With DFT-r2SCAN, we obtain for Cs6Cr5S8 (space group Cm, #8) a computed least direct gap of 1.44 eV.

With r2SCANh, we obtain for Li5Lu5Mg2O12 (space group P42/nmc, #137) a computed least direct gap of 5.55 eV, a density of 7.03 g/cm³ and an energy above competing phases of 32 meV/atom.

With DFT-HSE06, we obtain for NaInTe2 (space group I-42d, #122) a computed least direct gap of 2.12 eV, a density of 4.21 g/cm³ and an energy above competing phases of -36 meV/atom.

Calculations on K3CuMn2Te4 (space group Cm, #8) with DFT-r2SCAN yield a computed least direct gap of 1.72 eV.

With DFT-HSE06, we obtain for BaIn2P2 (space group P63/mmc, #194) a computed least direct gap of 0.71 eV.

With PBE0, we obtain for cubic CsPbF3 a computed least direct gap of 4.60 eV, a computed band gap with spin-orbit coupling of 3.47 eV, a density of 5.72 g/cm³ and an energy above competing phases of 9 meV/atom. Measurements on it find a density of 6 g/cm³.

With DFT-r2SCAN, we obtain for CoIBr (space group Cc, #9) a computed least direct gap of 1.74 eV.

With DFT-HSE06, we obtain for ordered Bi2Te1.5Se1.5 (space group R-3m, #166) a computed least direct gap of 0.66 eV.

Calculations on BaBeGe2S6 (space group P1) with r2SCANh yield a computed least direct gap of 3.70 eV, a density of 3.60 g/cm³ and an energy above competing phases of 12 meV/atom.

Calculations on K5Na7O6 (space group C2, #5) with DFT-HSE06 yield a computed least direct gap of 3.25 eV.

Calculations on LaHfN3 (space group Pmmn) with DFT-HSE06 yield a computed least direct gap of 1.94 eV.

With DFT-PBE, we obtain for TlBr (space group Cmcm) a computed least direct gap of 2.28 eV. In the lab, TlBr (Pm-3m) shows a smallest direct gap of 3.05 eV (optical).

With r2SCAN+rVV10, we obtain for Tl2Au2SnS4 (space group P2/c) a computed least direct gap of 1.37 eV.

With DFT-r2SCAN, we obtain for TlBCl4 (space group I-42m) a computed least direct gap of 5.20 eV.

With DFT-HSE06, we obtain for Li3CuCl4 (space group P-43m, #215) a computed least direct gap of 4.61 eV.

Calculations on Tl2MgSnSe4 (space group P42/mcm, #132) with DFT-HSE06 yield a computed least direct gap of 1.40 eV.